DFT results

According to HSE06+D3(BJ), SnS2 [R-3m] (remark: without LO-TO splitting) has a highest phonon wavenumber at q = 0 (without LO–TO splitting) of 377 cm^-1. Measurements on SnS2 (P-3m1) find a highest zone-centre phonon of 339 cm⁻¹ (single crystal, room-temperature far-infrared reflectivity). According to HSE06 hybrid DFT, Cs2SiCl5I [I4mm] has a ΔHf of -1.5 eV/atom. According to DFT (PBEsol), AgLi4NI2 [Immm] has a volume per atom of 21 Å^3/atom. At the DFT (PBEsol) level, Rh3Au [P-6m2] (cell parameters taken from IrRh3) shows a ρab (phonon-limited, 300 K) of 14.86 μΩ cm, a phonon-limited electrical resistivity ρc at 300 K of 16.05 μΩ cm, an e-ph coupling constant of 0.529 and a mean free path of electrons at 300 K of 3.736 nm. According to DFT (PBEsol), ScGeIO6 [P312] (remark: doubtful: two programs disagree under PBEsol) has a lowest Γ-point phonon frequency excluding acoustic modes (imaginary reported as negative) of -52.09 cm^-1. At the HSE06 hybrid DFT level, GaNi2CaSi [I4mm] shows a DOS near EF (about ±0.2 eV) of 0.425 states/eV per atom, a G_Hill of 36.15 GPa, a Young's modulus (Voigt–Reuss–Hill average) of 95.46 GPa, a C11 of 158.9 GPa, a C12 of 25.15 GPa and a C13 of 77.35 GPa. According to r2SCAN meta-GGA, Bi3Zn4Ba2P [C222] (biaxially strained by +1.5% in the (001) plane) has a lowest Γ-point phonon frequency excluding acoustic modes (imaginary reported as negative) of 35.49 cm^-1. According to r2SCAN meta-GGA, Ga2PSb [I-42d] (cell parameters taken from In2PSb) has a theoretical band gap of 0.0 eV. According to DFT (PBEsol), NaBiS2 [R-3m] (on the lattice of CuBiS2) (remark: without LO-TO splitting) has a highest phonon wavenumber at q = 0 (without LO–TO splitting) of 527 cm^-1. According to DFT (PBEsol), A15 V3Sn [Pm-3n] (-0.5% uniaxial strain along [110]) has a volume per atom of 15 Å^3/atom. As measured, unstrained V3Sn (Pm-3n) has a volume of 15.35 Å³/atom (diffraction). At the r2SCAN+D3(BJ) level, HfSe3 [P21/m] (biaxially strained by -0.5% in the (001) plane) (remark: without LO-TO splitting) shows a highest phonon wavenumber at q = 0 (without LO–TO splitting) of 292 cm^-1. In experiments on unstrained HfSe3 (type B, P21/m), the highest zone-centre phonon is 296 cm⁻¹ (Ag diatomic stretching mode, Raman scattering). According to DFT (PBEsol), MnBaPF [P4/nmm] has a ΔHf of -1.9 eV/atom. At the DFT-LDA level, Rb4HClBr2 [P2/m] (remark: doubtful: it includes the strain energy of another functional's geometry) shows a ΔHf of -1.6 eV/atom. According to DFT (PBEsol), Na2GeMoN4 [I-4] has a volume per atom of 14 Å^3/atom. According to DFT (PBEsol), InBi2Te2Se2Cl [Cm] has a hole effective mass (harmonic mean over directions) of 0.312 m_0, a G_Hill of 11.50 GPa, a Young's modulus (Voigt–Reuss–Hill average) of 29.64 GPa, a highest Gamma-point phonon wavenumber of the calculated cell of 181.7 cm^-1, a VRH Poisson's ratio of 0.288 and an aggregate compressional wave velocity VP of 2.323 km s⁻¹. At the optB86b-vdW level, InScLaMg [Imm2] shows a theoretical band gap of 0.0 eV. According to r2SCAN+SOC, GdKTe2 [R-3m] (uniaxial [0001] strain of +1.6%, laterally clamped) has a largest single-site spin moment (m_max) of 6.782 Bohr magnetons and a highest atom-resolved orbital moment mL in absolute value of 0.010 Bohr magnetons. At the r2SCAN+SOC level, BaMgZn2Ga2 [P-3m1] shows a ΔHf of -0.3 eV/atom. According to DFT (PBEsol), ZnGe [Cm] has a ΔHf of 0.2 eV/atom. According to r2SCAN meta-GGA, Al3InNSb3 [R3m] has a volumetric mass density of 4.651 g/cm^3, an average distance from each atom to its closest neighbor of 2.406 Å, a cell length a of 4.178 Å, a unit cell dimension c of 40.74 Å and an average distance from the N site to its 4 nearest neighbors of 2.315 Å. According to DFT-LDA, RhCaP [P-6m2] has an incompressibility of 106 GPa. At the HISS level, Fe4HfMg [F-43m] (remark: doubtful) shows a lowest Γ-point phonon frequency excluding acoustic modes (imaginary reported as negative) of -301.8 cm^-1. According to RPA@r2SCAN, InPdRuAl [F-43m] has a ΔHf of -0.5 eV/atom. According to SOGGA11-X, GaCsPH [P3m1] has a volume per atom of 24 Å^3/atom. According to HISS, SnLa6SiC2 [Fm-3m] has a DOS near EF (about ±0.4 eV) of 0.390 states/eV per atom, a G_Hill of 49.16 GPa, a Young's modulus (Voigt–Reuss–Hill average) of 119.5 GPa, a C11 of 154.2 GPa, a C12 of 28.14 GPa and a C44 of 41.60 GPa. At the DFT (PBEsol) level, HgZn2SSe2 [P3m1] shows a lowest Γ-point phonon frequency excluding acoustic modes (imaginary reported as negative) of 26.68 cm^-1. At the DFT (PBEsol) level, Ca2ZnNSb [P4/mmm] shows a theoretical band gap of 0.0 eV. At the HSE06+D3(BJ) level, TiS3 [Cmcm] shows a theoretical smallest direct gap of 1.071 eV. Measurements on TiS3 (P21/m) find a band gap of 1.0 eV. According to r2SCAN meta-GGA, NaLaRuH6 [F-43m] (+6.75% shear strain between [001] and [110]) has an average distance from each atom to its closest neighbor of 1.884 Å, a distance from sodium to the closest atom in its first coordination shell of 2.505 Å and a distance from sodium to the furthest atom in its first coordination sphere of 2.675 Å. According to rSCAN, Zn2ZrSb [I-4m2] has a volume per atom of 19 Å^3/atom. According to WC, Hf2SnTiO8 [Cmm2] (remark: doubtful: it includes the strain energy of another functional's geometry) has a ΔHf of -3.0 eV/atom. According to rVV10, Hf2TaSe3Te3 [P3m1] (-1.5% biaxial strain in the (0001) plane) has a DOS near EF (about ±0.2 eV) of 0.451 states/eV per atom, a strain energy per atom of 4.124 meV/atom and a mean in-plane normal stress in the tension-positive convention of -1.697 GPa.